Calculated properties

Compound; Space group; Case; Method; Remark; Result; measured
InScS2; R-3m; substitutional Pb on the In site (Pb_In), 1 in 7; HSE06; -; calculated energy of the lowest unoccupied state relative to the highest occupied state 0.000 eV; -
Co2ZrSi2; I4/mmm; W substituting for Zr, 1 in 5; PBEsol; -; D(E) averaged from about 0.4 eV below to about 0.4 eV above EF 0.576 states/eV per atom; -
CdSrRb2As2; P-4m2; neutral Cd-on-Sr antisite (Cd_Sr), 24-atom cell, from the pure elements; MS1; doubtful: it includes the strain energy of another functional's geometry; E_f 1.55 eV; -
VYO4; C2/c; substitutional Nb on the Y site (Nb_Y), 1 in 4; LAK; -; "net spin magnetic moment per cell 2 Bohr magnetons; maximum local spin moment 0.905 Bohr magnetons"; -
Ca6NiAs2; P-62m; neutral Ca vacancy (11-fold site), 27-atom cell; r²SCAN; -; maximum local spin moment 0.230 Bohr magnetons; -
GaCu3La2; Fmmm; substitutional Pd on the Cu site (Pd_Cu) (site 2 of 2), 8.33% Pd; HSE06; -; D(E) averaged from about 0.4 eV below to about 0.4 eV above EF 0.644 states/eV per atom; -
Ag2SrS2; I4/mmm; -; PBEsol; doubtful: it relaxed to a cell whose proportions differ from the given one's by over 8%; calculated band gap Eg 0.58 eV; -
Pt2BaP2; I4/mmm; neutral native P interstitial (P_i), 25-atom cell, from the pure elements; HSE06; doubtful: it includes the strain energy of another functional's geometry; E_f 1.65 eV; -
VMoW2S8; Imm2; substitutional As on the S site (As_S) (site 3 of 4), 1 in 16; r2SCAN+D3(BJ); -; substitution energy E_sub 2.30 eV; -
MoNb2Zr; P4/mmm; -; MACE-MPA-0 (machine-learned potential); without LO-TO splitting; maximum zone-center phonon frequency (no LO-TO splitting) 196 cm-1; -
ZnAg8Au2; C2/m; -; HSE06; doubtful: it includes the strain energy of another functional's geometry; formation energy per atom -0.04 eV atom⁻¹; -
chalcopyrite ZnSnN2; I-42d; (110) surface, 10.0 Å film; AM05; -; CBM depth below vacuum 4.62 eV; -
FeIr2Zn; P4/mmm; Al substituting for Zn, 1 in 8; PBEsol; -; substitution energy E_sub -1.21 eV; -
V2ZnO4; I41/amd; substitutional Sn on the vanadium site (Sn_V), 1 in 8; HSE06; -; net spin magnetic moment per cell 3 Bohr magnetons; -
Mo2Nb2Zr; Cmcm; (001) surface, 4.7 Å film; r2SCAN+rVV10; -; vacuum work function 4.39 eV; -
Pt2Ag3; R-3m; Cu substituting for Ag (next to 6 Ag and 6 Pt), 1 in 21; BEEF-vdW; doubtful: it includes the strain energy of another functional's geometry; substitution energy E_sub -0.02 eV; -
Ta6CuPd3; Amm2; -; PET-MAD-S 1.6 (machine-learned potential); -; "isotropic shear modulus μ (Hill approximation) 49.53 GPa; Young's modulus E in the Hill approximation 135.8 GPa; ω_max(Γ) of the simulation cell 192.2 cm-1; ΔE_mix vs. I4/mmm Ta3Pd2 and I4/mmm Ta3Cu2 -12.34 meV/atom; Poisson's ratio (Hill) 0.371; speed of sound (longitudinal, polycrystalline) 4.039 km/s"; -
Mo5W7; Cmmm; neutral W-on-Mo antisite (W_Mo) (site 2 of 3), 24-atom cell; HSE06; -; D(E) averaged from about 0.4 eV below to about 0.4 eV above EF 0.395 states/eV per atom; -
GaGeSb; P-3m1; neutral Sb vacancy (V_Sb), 24-atom cell; PBEsol; -; D(E) averaged from about 0.4 eV below to about 0.4 eV above EF 0.166 states/eV per atom; -
In2S3; Cm; neutral H interstitial, 35-atom cell; HSE06; -; "calculated maximum bandgap in the neighbourhood of the Fermi energy 1.821 eV; calculated energy of the lowest unoccupied state relative to the highest occupied state 0.000 eV"; undoped In2S3 (beta, tetragonal, I41/amd): band gap 2.0 eV (single crystal, optical absorption)
SiN2; Pa-3; Cd substituting for Si, 1 in 16; r²SCAN; -; substitution energy E_sub 8.29 eV; -
Ga2In2BAs5; Cm; -; MACE-MPA-0 (machine-learned potential); -; formation energy per atom -0.10 eV atom⁻¹; -
AgBSe2; -; neutral Ag-on-Se antisite (Ag_Se) (3-fold site) in a sheet, 32-atom cell; HSE12; doubtful; CBM depth below vacuum 3.74 eV; -
Ru12Zr2Si7; P-6; substitutional Hf on the Zr site (Hf_Zr) (18-fold site), 1 in 4; vdW-DF3-opt2; doubtful: it includes the strain energy of another functional's geometry; substitution energy E_sub 0.30 eV; -